Computed values

hybrid DFT (HSE06) predicts that Tl2CeCu2Se4 (C2/m) has a cell volume per atom of 25.5 A^3/atom.
DFT (r2SCAN) predicts that the Cu2ZnSiSe3S (001) surface (Cm) (remark: may be polar) has a surface energy of 1.04 J/m^2.
r2SCAN+rVV10 predicts that VZn2 (Cmmm) has a rigidity modulus of 72 GPa and an E-modulus of 179 GPa.
r2SCAN+rVV10 predicts that Ba4SrO5 (R-3m) has a crystal density of 5.91 g/cm3, an energy relative to competing phases of 15 meV per atom and a cohesive energy (E_coh) of 5.37 eV/atom.
DFT (r2SCAN) gives Zr2V2C3 (C2/m) a calculated energy band gap of 0.00 eV.
DFT (PBEsol) predicts that CoIr3 (I4/mmm) has a crystal density of 20.03 g/cm3, an energy relative to competing phases of 6 meV per atom and a DOS at EF of 1.21 per eV per atom.
Boltzmann equation in r2SCAN+U, with Bi's mass set to 138.9 predicts that Bi2MgMnO6 (R3) (temperature: 300, grain: 50, mass of: Bi, mass: 138.9) (remark: without scattering by spins) has a r2SCAN+U Boltzmann-transport lattice thermal conductivity κ_lat at 300 K, averaged over x, y and z, with the mass of one element artificially changed of 3.97 W/m·K, a lattice thermal conductivity along the most conductive direction at 300 K from the Boltzmann transport equation (r2SCAN+U, atomic mass of one element changed) of 4.06 W/m·K, a smallest principal value of the lattice thermal conductivity tensor at 300 K from the Boltzmann transport equation with r²SCAN+U and a modified mass for one element of 3.93 W/m·K, a r²SCAN+U Boltzmann-transport phonon thermal conductivity anisotropy factor (maximum/minimum) at 300 K with one element's atomic mass altered of 1.03, an isotopically pure κ_lat at 300 K (orientational average, phonon BTE, r²SCAN+U, mass substitution on one element) of 3.97 W/m·K and a κL along a at 300 K (r2SCAN+U BTE, one element's mass changed) of 3.93 W/m·K.
DFT (r2SCAN) gives Cu2HgO4 (C2/m) a crystal density of 6.48 g/cm3, an energy relative to competing phases of 143 meV per atom and a cohesive energy (E_coh) of 3.22 eV/atom.
r2SCAN+rVV10 predicts that Zn4Se3S (R3m) has a lattice thermal conductivity along the most conductive direction at 300 K (BTE, r2SCAN) of 16.91 W/m·K.
an optimally tuned hybrid (PBE-based) predicts that CuAlTe2 (I-42d) has a tuned short-range exact-exchange mixing parameter of 25.8 % and a spread of the WF selected for tuning of 5.64 Å².
HSEsol predicts that CdAlSbTe (Cc) has a formation energy per atom of -0.36 eV/atom.
DFT (r2SCAN) gives Nb4BeC2 (Cmcm) an avg. imaginary dielectric constant from band-to-band transitions (800–2500 nm) of 37.2, a ⟨σ_abs⟩/V over the 700–1350 nm band for a small sphere in H₂O of 4.8 μm² per μm³ and a ⟨σ_abs⟩/V over the 400–700 nm band for a small sphere in H₂O of 12.6 μm² per μm³.
Experimentally, CaB2O4 (Pbcn) has a volume of 10.98 Å³/atom (diffraction). r2SCANh predicts that calcium metaborate(I) has a cell volume per atom of 10.9 A^3/atom.
Meep, on r2SCAN gives barium monosilicide (Cmcm) a WGP extinction ratio at λ = 365 nm of 31.7 dB and a TM transmittance of the wire grid at 365 nm of 65 %.
r2SCAN+rVV10 gives Tl3GeTe3 (P-1) a cell volume per atom of 33.8 A^3/atom.
isotropic Eliashberg theory in r2SCAN gives TbGa3 (P6_3/mmc) a r2SCAN-based isotropic Migdal–Eliashberg critical temperature corrected for spin-orbit interaction where applicable of 0.0 K.
r2SCAN+U gives lithium chromium titanate (Imma) a rigidity modulus of 78 GPa and an E-modulus of 198 GPa.
r2SCAN+U gives MgCd2(PO4)2 (P-1) a crystal density of 4.36 g/cm3 and an energy relative to competing phases of 31 meV per atom.
DFT (r2SCAN) gives Mg2Co3O8 (C2/m) a cell volume per atom of 9.6 A^3/atom.
r2SCAN+U predicts that SrCo2(AsO4)2 (P-1) has a crystal density of 4.81 g/cm3 and an energy relative to competing phases of -10 meV per atom.
hybrid DFT (HSE06) gives Ta2W2O11 (R-3m) a calculated energy band gap of 4.32 eV.
optB86b-vdW predicts that chlorogermane (Cmc2_1) has a formation energy per atom of -0.22 eV/atom.
DFT (r2SCAN) predicts that YInSn (Cmcm) has a cell volume per atom of 26.3 A^3/atom.
r2SCAN+U predicts that hematite (iron(III) oxide) has a frequency of the lowest-lying optic mode at the zone centre of 174 cm⁻¹.